* BaSrHf2O6 (space group Cmmm), +1.5% [100] uniaxial strain: MACE-MPA-0 (machine-learned potential) volume per atom 14.6 A^3/atom
* cobalt (Co) (space group Fm-3m), -0.5% [110] uniaxial strain: PET-OMat-S (machine-learned potential) volume per atom 10.8 A^3/atom; vs experiment: unstrained Co (Fm-3m): volume 11.13 Å³/atom (diffraction)
* vacancy-ordered double perovskite cesium hexabromostannate: GGA-PBEsol volume per atom 35.1 A^3/atom
* In2AlP2As (space group P3m1): GGA-PBEsol volume per atom 24.5 A^3/atom
* Ge2Sc2O5 (space group P-3m1): r2SCAN+rVV10 volume per atom 12.8 A^3/atom
* MgCdTe2 (space group I-42d): PET-OMat-S+D3(BJ) (machine-learned potential) volume per atom 33.8 A^3/atom
* ZrTi2VC4 (space group Pmmm), -2.4% biaxial strain in the (001) plane: PET-MAD-S 1.6 (machine-learned potential) volume per atom 10.3 A^3/atom
* Al2AsSb (space group P3m1): WC volume per atom 26.4 A^3/atom
* Ge2InSbTe5 (space group P3m1): r2SCAN+rVV10 volume per atom 29.7 A^3/atom
* MoW (space group P4/mmm): AM05 volume per atom 15.9 A^3/atom
* MnAu2 (space group I4/mmm), biaxially strained by +1.6% in the (001) plane: rSCAN volume per atom 17.0 A^3/atom
* MnP-type chromium phosphide: LDA volume per atom 11.5 A^3/atom; vs experiment: volume 12.47 Å³/atom (diffraction)